Calculated properties

1. FeK₂O₂F₄ (C2/m): revTPSS theoretical minimum direct band gap 0.948 eV
2. AgSc₅S₈ (F4̄3m), (111) in-plane biaxial strain of -0.5%: revPBE0 theoretical minimum direct band gap 3.177 eV
3. Sn₂LiCl₅ (P1), (001) in-plane biaxial strain of +3%: DFT (PBEsol) theoretical minimum direct band gap 2.412 eV
4. AuCdF₅ (P1̄), (001) in-plane biaxial strain of -2.25%: HSE06 hybrid DFT theoretical minimum direct band gap 4.571 eV, directionally averaged hole effective mass (harmonic mean) 1.970 m₀
5. C₂I₄O₂Pt₂ (C2/c), pressurized to 6 GPa: HSE06+D3 theoretical minimum direct band gap 2.240 eV
6. C17H22B10 (P-1), at 0.5 GPa: DFT-LDA theoretical minimum direct band gap 1.944 eV
7. C₁₂H₁₂S₄ (P2₁/c), pressurized to 2 GPa: HSE06+D3(BJ) theoretical minimum direct band gap 2.144 eV
8. C20H8Cl4N2 (P21/c), at 4 GPa: HSE06+D3(BJ) theoretical minimum direct band gap 0.765 eV
9. CsCl-type CaO: HSE06 hybrid DFT theoretical minimum direct band gap 4.824 eV, directionally averaged hole effective mass (harmonic mean) 0.724 m₀ [measured: CaO (NaCl type, Fm-3m): smallest direct gap = 6.88 eV (single crystal, 2 K, direct gap at X point)]
10. AgMgInTe3 (Cm): PBE0-1/3 theoretical minimum direct band gap 2.295 eV
11. Ga₂Te₃, 2D sheet: DFT (PBEsol) (remark: doubtful: the gap is so narrow that the bands may be crossed or inverted) theoretical minimum direct band gap 0.258 eV
12. Sc₂MgSiS₆ (R3̄): GW (G0W0 from r2SCAN) theoretical minimum direct band gap 2.842 eV
13. Zn2SnGeW2O12 (P-3): DFT-LDA theoretical minimum direct band gap 2.286 eV
14. C6H5FN2 (P-1): r2SCANh theoretical minimum direct band gap 4.512 eV
15. H₂TeAsF₅ (P2₁): mBEEF (remark: doubtful: the cells may differ in a second way, such as a distortion that only some of them made, so their differences needn't come from the stated change) theoretical minimum direct band gap 3.548 eV
16. BiPbSbB₂O₇ (R3), cell parameters taken from BaBiSbB₂O₇: HSE06 hybrid DFT theoretical minimum direct band gap 3.813 eV, directionally averaged hole effective mass (harmonic mean) 0.654 m₀
17. Pd₄SrO₈ (R3̄m): HISS+SOC (remark: doubtful) theoretical minimum direct band gap 1.021 eV
18. Zn₃Mg₄O₇ (R3̄m), pressurized to 8 GPa: DFT (PBEsol) theoretical minimum direct band gap 2.591 eV
19. WHgO₄ (I4₁/a): DFT (PBEsol) theoretical minimum direct band gap 1.925 eV
20. BiSc₂LiO₆ (R3), (0001) in-plane biaxial strain of -2.25%: HISS theoretical minimum direct band gap 4.932 eV, directionally averaged hole effective mass (harmonic mean) 1.747 m₀
21. AlLuB₂O₆ (R3̄), (0001) in-plane biaxial strain of +1.6%: r2SCAN meta-GGA theoretical minimum direct band gap 6.439 eV
22. wurtzite InSb, -1.2% strain applied along the [0001] axis: HSE06 hybrid DFT theoretical minimum direct band gap 0.418 eV, ΔE vs. the undeformed cell 1.340 meV atom⁻¹, uniaxial stress (+ tensile, − compressive) -1.010 GPa [measured: unstrained InSb (zinc blende, F-43m): band gap = 0.24 eV]
23. SnCa₂O₄ (Pbam), (100)-plane biaxial strain: +3%, cell clamped out of plane: SOGGA theoretical minimum direct band gap 2.531 eV [measured: unstrained SnCa2O4 (Pbam): band gap = 5.05 eV]
24. 15R-SiC, [112̄0], [11̄00] shear strain component = +1.5%: r2SCAN meta-GGA theoretical minimum direct band gap 3.661 eV [measured: unstrained SiC (cubic, F-43m): smallest direct gap = 6.0 eV (300 K)]